CuCrF₆ [R3̄, no. 148]
functional: r2SCAN+U
ΔEf: -2.38 eV/atom

Mg2Pd5Cd [Pbam]
functional: r2SCAN meta-GGA
ΔEf: -0.55 eV/atom

Hf₃CuGa₃ [Cmcm, no. 63]
functional: r2SCAN meta-GGA
ΔEf: -0.47 eV/atom

ordered Zr₀.₅Ti₀.₅Te₂ [P2/m, no. 10]
functional: vdW-DF3-opt2
ΔEf: -0.79 eV/atom

Ce₂NiN₃ [Immm, no. 71]
functional: r2SCAN meta-GGA
ΔEf: -1.31 eV/atom

UNi₄Cu [F4̄3m, no. 216]
functional: r2SCAN meta-GGA
ΔEf: -0.21 eV/atom

Sc₃OsC₄ [Immm, no. 71]
functional: r2SCAN meta-GGA
ΔEf: -0.55 eV/atom

Zn₁₆Ti₅Ge₃O₃₂ [C2/m, no. 12], no spin
functional: r2SCANh
ΔEf: -2.13 eV/atom

CeZnGeO [P4/nmm, no. 129]
functional: r2SCAN meta-GGA
ΔEf: -1.77 eV/atom

NaAg₂₃S₈F₈ [P1, no. 1]
functional: r2SCAN meta-GGA
ΔEf: -0.63 eV/atom

LiCu₁₅Mo₈O₃₂ [C2, no. 5]
functional: r2SCANh
ΔEf: -1.41 eV/atom

TlCu₃Se₂ [C2/m, no. 12]
functional: r2SCAN meta-GGA
ΔEf: -0.24 eV/atom

BaBiBS₄ [C2/m, no. 12]
functional: r2SCAN+rVV10
ΔEf: -1.13 eV/atom

La3Pt8Ga3 [Immm]
functional: r2SCAN+rVV10
ΔEf: -0.91 eV/atom

Th₂AuZn₃ [Fmmm, no. 69]
functional: r2SCAN meta-GGA
ΔEf: -0.45 eV/atom

Y2ScIn [Cmcm]
functional: r2SCAN meta-GGA
ΔEf: -0.35 eV/atom

Hf5Si4 [P41212]
functional: DFT (PBEsol)
ΔEf: -0.87 eV/atom

Ba4SrO5 [I4/m]
functional: r2SCAN meta-GGA
ΔEf: -2.79 eV/atom

Sr2OSe [P4/nmm]
functional: r2SCAN+rVV10
ΔEf: -2.64 eV/atom

cubic Heusler Ni₂MnGa
functional: r2SCAN meta-GGA
ΔEf: -0.38 eV/atom
measured: formation enthalpy -119.2 kJ/mol (298 K, direct reaction calorimetry)

Pd₃Se [Cmcm, no. 63]
functional: r2SCAN meta-GGA
ΔEf: -0.19 eV/atom

ZrTiIr [Pnma, no. 62]
functional: r2SCAN meta-GGA
ΔEf: -0.81 eV/atom

Cu₂InS₃ [Fdd2, no. 43]
functional: HSE06 hybrid DFT
ΔEf: -0.45 eV/atom

Ba₇MgSn₁₂O₃₂ [Cm, no. 8]
functional: r2SCANh
ΔEf: -2.24 eV/atom